Calculations on InAl$_2$As$_2$Sb in P3m1 with r2SCAN meta-GGA yield an a-axis length of 4.200 angstrom and a c lattice constant of 20.95 angstrom.

Calculations on Cl substituting for O in CdCoC2O6 in R-3 (1 in 24) with DFT-LDA yield a total spin moment m$_s$ of the cell of 11 Bohr magnetons and a largest local magnetic moment (spin contribution) of 2.447 Bohr magnetons.

With DFT (PBEsol), we obtain for a (11$\bar{2}$0)-oriented surface of MgY$_2$CoO$_6$ in R$\bar{3}$ (5.4 Å film) a surface energy γ of 1.24 J/m².

Calculations on Se$_\text{N}$ in Ba$_3$NF$_3$ in P2$_1$/m (1 in 4) with DFT (PBEsol) (remark: doubtful: the moment doesn't fit the electron count, so bands are partly filled on this k-mesh) yield a computed largest eigenvalue gap in the neighborhood of the Fermi level of 0.897 eV and a computed gap between the highest occupied and lowest unoccupied levels of 0.000 eV.

Calculations on Ge substituting for Sb (site 2 of 2) in Ga6P3AsSb2 in P3m1 (1 in 6) with PET-OMat-S (machine-learned potential) yield a ΔE$_{sub}$ of 0.12 eV.

With HSE06+D3, we obtain for a two-dimensional (2D) nanosheet of AsNbO$_4$ in P$\bar{1}$ (2 layers) an avg. NN distance r$_{NN}$ of 1.809 angstrom, a z$_{max}$ − z$_{min}$ of the atomic positions of 10.78 angstrom and a mean layer spacing of 6.653 angstrom.

With r2SCAN meta-GGA, we obtain for a (100)-oriented surface of B$_3$N$_2$P in I$\bar{4}$m2 (5.5 Å film) an electron affinity (EA) of 4.18 eV.

With DFT (PBEsol), we obtain for Li$_\text{In}$ in h-yttrium indium oxide (1 in 6) (remark: doubtful) a computed largest eigenvalue gap in the neighborhood of the Fermi level of 2.192 eV. Experimentally, undoped YInO3 (P63cm) has a band gap of 3.8 eV (powder, diffuse reflectance edge).

Calculations on VIr3 in Pm-3m with r²SCAN+D3(BJ)-ATM+SOC yield a density of electronic states g(E) within roughly 0.4 eV on either side of the Fermi level of 0.614 states/eV per atom.

With HSE06 hybrid DFT, we obtain for a (010)-oriented surface of Cs$_2$SrZn$_2$S$_4$ in C2/m (8.1 Å film) a computed electronic band gap of 2.53 eV.

With r²SCAN+SOC, we obtain for a (010)-oriented surface of Ir$_2$Si in Pnma (8.0 Å film) a workfunction of 5.11 eV.

With r2SCAN meta-GGA, we obtain for neutral V$_\text{Ga}$ (site 2 of 2) in Ga$_2$B$_3$N$_5$ in Cm (30-atom cell) a computed largest eigenvalue gap in the neighborhood of the Fermi level of 2.374 eV and a computed gap between the highest occupied and lowest unoccupied levels of 0.318 eV.